First-principles data

Fe2PtNi5 (space group Pmmm) was studied in EAM (force field) (remark: without LO-TO splitting), where its highest Γ-point phonon frequency equals 304 1/cm.

BaCr2SnO6 (space group P4/mmm) was studied in PET-OMat-S (machine-learned potential) (remark: without LO-TO splitting), where its highest Γ-point phonon frequency equals 587 1/cm.

Within LDA, cubic InAs (space group F-43m) (-2.4% biaxial strain in the (001) plane) (remark: without LO-TO splitting) is found to have a highest Γ-point phonon frequency of 223 1/cm. When unstrained InAs (F-43m) is measured, the highest zone-centre phonon is 216.3 cm⁻¹ (Raman line scan).

Within SevenNet-0 (machine-learned potential), AgCuAl2 (space group P3m1) (remark: without LO-TO splitting) is found to have a highest Γ-point phonon frequency of 369 1/cm.

Within PBE, rock-salt ScN (space group Fm-3m) (+4.5% biaxial strain in the (001) plane) (remark: without LO-TO splitting) is found to have a highest Γ-point phonon frequency of 358 1/cm. Measurements on ScN (Fm-3m) find a highest zone-centre phonon of 340.7 cm⁻¹ (film, spectroscopic ellipsometry).

Within LDA, Ga (space group Cmce) (-2% uniaxial strain along [010]) (remark: without LO-TO splitting) is found to have a highest Γ-point phonon frequency of 241 1/cm. Experiment gives unstrained Ga (Cmce) a highest zone-centre phonon of 246 cm⁻¹ (Raman scattering).

Within PET-MAD-S 1.6 (machine-learned potential), Mg2MoN2F (space group P-6m2) (remark: without LO-TO splitting) is found to have a highest Γ-point phonon frequency of 646 1/cm.

ordered Cd0.25Zn0.75O (space group P3m1) (+1.5% uniaxial strain along [0001]) was studied in PET-OMAD-S+D3(BJ) (machine-learned potential) (remark: without LO-TO splitting), where its highest Γ-point phonon frequency equals 583 1/cm.

Within PBE+D3(BJ), Cd2AsBr (space group R3m) (remark: without LO-TO splitting) is found to have a highest Γ-point phonon frequency of 208 1/cm.

Within PET-MAD-S 1.6 (machine-learned potential), YSc2InN4 (space group I4/mmm) (remark: without LO-TO splitting) is found to have a highest Γ-point phonon frequency of 530 1/cm.

Within Stillinger-Weber (force field), Hg2Zn2S3Se (space group P3m1) (remark: without LO-TO splitting) is found to have a highest Γ-point phonon frequency of 447 1/cm.

KCuH3 (space group I4/mcm) was studied in PET-OMAD-S (machine-learned potential) (remark: without LO-TO splitting), where its highest Γ-point phonon frequency equals 1561 1/cm.

H-LaBO3 (-1% uniaxial strain along [001]) was studied in PBE (remark: without LO-TO splitting), where its highest Γ-point phonon frequency equals 1232 1/cm.

PdSe2 (space group Pa-3) was studied in PET-OMAD-S (machine-learned potential) (remark: without LO-TO splitting), where its highest Γ-point phonon frequency equals 191 1/cm. As measured, PdSe2 (orthorhombic puckered pentagonal layered, Pbca) has a highest zone-centre phonon of 271.5 cm⁻¹ (300 K, Raman).

Within PET-MAD-S 1.6 (machine-learned potential), La2O3 (space group P-3m1) (-2.4% biaxial strain in the (10-10) plane) (remark: without LO-TO splitting) is found to have a highest Γ-point phonon frequency of 458 1/cm. As measured, unstrained La2O3 (P-3m1) has a highest zone-centre phonon of 408 cm⁻¹ (single crystal, Raman spectroscopy).

NbAs (space group I41md) (+3% uniaxial strain along [100]) was studied in PBEsol (remark: without LO-TO splitting), where its highest Γ-point phonon frequency equals 267 1/cm. Experimentally, unstrained NbAs (non-centrosymmetric body-centred tetragonal (NbAs type), I41md) has a highest zone-centre phonon of 268.2 cm⁻¹ (single crystal, 300 K, polarized micro-Raman).